We ran DFT-PBEsol on magnesium silicon nitride (MgSiN₂) (P3m1, No. 156) and found that its volume is 10.9 Å³/atom.

We ran PBE+D3(BJ) on a 2D sheet of germanium(IV) selenide (GeSe₂) (two layers, turned 180°, Se over Se) and found that its lattice constant a is 3.576 Å, its mean distance to the nearest neighbour is 2.566 Å, its height between the outermost atoms is 9.784 Å and its spacing of the two layers' centres is 6.737 Å.

We ran rev-vdW-DF2 on MoVS₄ (P6̄m2, No. 187) and found that its net magnetic moment is 0.12 μB/atom.

We ran DFT (r2SCAN) on CuCo₂Ge₂ (Pmma, No. 51) and found that its volume is 12.6 Å³/atom.

When ordered MoSTe₀.₅Se₀.₅ (R3m, No. 160) (2 + 2 superlattice) is calculated with PBE+D3(BJ), the elastic constant C44 is 22.78 GPa and the Poisson's ratio (Hill average) is 0.217.

We ran hybrid DFT (HSE06) on a sheet of InS (two layers, turned 180°, S over a hollow) and found that its calculated smallest direct gap is 2.221 eV.

When a 2D sheet of ordered In₀.₅Ga₀.₅Se₀.₅Te₀.₅ (two layers, parallel, Se over a hollow) is calculated with rev-vdW-DF2 (remark: doubtful), the ionization energy is 4.94 eV.

We ran PBE+D3 on a 2D sheet of bismuth triselenide (Bi₂Se₃) (two layers, turned 180°, Se over Bi) and found that its electron affinity is 5.11 eV.

We ran DFT-PBEsol on Fe2CoNiB4 (Pmc21) (2 + 2 superlattice) and found that its net magnetic moment is 0.15 μB/atom.

We ran PET-MAD-S 1.6 (machine-learned potential) on Ag₅CuIn₂ (Pmm2, No. 25) and found that its volume is 17.6 Å³/atom.

We ran DFT-PBE on gallium(III) arsenide (GaAs) (R3̄m, No. 166) and found that its volume is 24.1 Å³/atom. In the lab, GaAs (F-43m) shows a volume of 22.59 Å³/atom (diffraction).

When ordered Ta₀.₅Nb₀.₅N (P6̄m2, No. 187) is calculated with DFT (LDA), the density of states within about 0.4 eV of the Fermi level is 0.100 states/eV per atom.

We ran TPSS on MgFeS₂O₈ (C2/m, No. 12) (1 + 1 superlattice) (remark: doubtful: it includes the strain energy of another functional's geometry) and found that its formation energy is -1.56 eV/atom.

We ran DFT-PBE on Mg₃In₃SiGe (Pm, No. 6) (1 + 1 superlattice) and found that its density is 4.614 g/cm³, its mean distance to the nearest neighbour is 2.796 Å, its lattice constant a is 6.737 Å, its lattice constant b is 4.296 Å, its lattice constant c is 6.769 Å and its β of the conventional cell is 107.8 °.

We ran GFN1-xTB (tight binding) on ordered Mo₀.₅W₀.₅S₀.₅Se₁.₅ (P3m1, No. 156) (2 + 2 superlattice) and found that its mean electron effective mass is 0.95 m_e.

When MnFeNi₂Ge₂ (P3̄m1, No. 164) (1 + 1 superlattice) is calculated with PET-OMat-S (machine-learned potential), the volume is 12.3 Å³/atom.